Computed values

| compound | space group | case | method | result | expt. |
|---|---|---|---|---|---|
| AlY4Ga3 | P4/mmm | - | r2SCAN | average volume per atom 22.9 Å^3/atom | - |
| Al2 As1 Sb1 | No. 156 | +1% (0001) biaxial strain, out-of-plane dimension fixed | TM | strain energy 2.444 meV atom⁻¹; average in-plane normal stress (+ tensile, − compressive) 1.499 GPa | - |
| C3 Si3 Sn2 | No. 35 | - | r2SCAN | average DOS within approximately ±0.2 eV of the Fermi level 0.313 states/eV per atom | - |
| Br5 Cs1 Rb3 Tl1 | No. 1 | - | PBEsol | computed band-gap energy 3.71 eV | - |
| Nb2 Ru1 | No. 164 | under 4 GPa | HSE06 | average volume per atom 15.9 Å^3/atom | - |
| Y2NiZnSi2 | Pmm2 | at 10 GPa | PET-OMat-S (machine-learned potential) | average volume per atom 17.0 Å^3/atom | - |
| Ag1 Cs2 Li1 O4 Th1 | No. 8 | - | MACE-MPA-0 (machine-learned potential) | incompressibility 37 GPa | - |
| 6H-zinc sulfide | - | - | LDA | average volume per atom 18.7 Å^3/atom | ZnS (16-layer polytype, P63mc): volume 19.78 Å³/atom (diffraction) |
| Rb2KTlCl4 | P2/m | - | HSE06 | computed band-gap energy 5.06 eV | - |
| C6 Ta2 Ti1 V3 | No. 99 | - | SevenNet-0 (machine-learned potential) | elastic constant C44 60.61 GPa; Voigt-Reuss-Hill Poisson ratio ν_VRH 0.367; polycrystalline longitudinal sound velocity 6.986 km s⁻¹; aggregate shear-wave velocity VS 3.203 km s⁻¹; θD from the mean sound velocity 498.5 K | - |
| Al1 Lu1 Ni4 | No. 216 | - | r2SCAN+rVV10 | average volume per atom 12.9 Å^3/atom | - |
| CsTlSe | C2/m | - | HSE06 | computed band-gap energy 1.90 eV | - |